DFT results

Crystal; Symmetry; Case; Functional; Calculated minimum direct energy gap [eV]; lab value
Pb3TeO6; Cmcm; cell parameters taken from Pb3SeO6; PBE0@PBE; 2.247; -
monoclinic indium(II) selenide; -; -; r2SCAN+rVV10; 1.421; InSe (rhombohedral, R3m): smallest direct gap 1.35 eV
InGa2P3; P3m1; -2% uniaxial strain along [0001]; GLLB-SC; 1.869; -
LaScSi2O7; C2; -; hybrid DFT (HSE06); 6.600; -
SnGeO4; Cmmm; uniaxial [010] strain of +1.5%; HSE06@PBE; 2.272; -
BaSr2Ti3O9; P-3m1; +2.25% biaxial strain in the (0001) plane, other dimensions held; DFT (PBEsol); 1.894; -
2H-tungsten(IV) selenide; P6_3/mmc; pressure: 1 GPa; PBEsol0; 2.906; WSe2 (P63/mmc) at ambient pressure: smallest direct gap 1.62 eV (spectroscopic ellipsometry)
In3Al2GaSe4Te2; -; sheet, uniaxially strained by +3% along a shortest lattice vector, transverse dimensions unchanged; PBE0@PBE; 2.970; -